Calculated properties

| Formula | Space group | Theory | Atomic volume [A^3/atom] | observed |
|---|---|---|---|---|
| RbScSe2 | R-3m | r²SCAN+D3(BJ)-ATM | 27.2 | - |
| AlB2-type B2Sc | - | DFT-r2SCAN | 10.0 | volume 10.08 Å³/atom (diffraction) |
| Si4TaTi3 | Pmm2 | PET-OMat-S (machine-learned potential) | 15.2 | - |
| W3Mo3Al2C4 | P-3m1 | DFT-r2SCAN | 12.4 | - |
| HfTiC2 | Pmmn | AM05 | 11.1 | - |
| Pb3Se2Sn2Te3 | R3m | DFT-r2SCAN | 31.7 | - |
| PdCd2Au | Fmmm | DFT-PBEsol | 17.3 | - |
| GdSc4 | I4/mmm | PET-OMat-S (machine-learned potential) | 26.1 | - |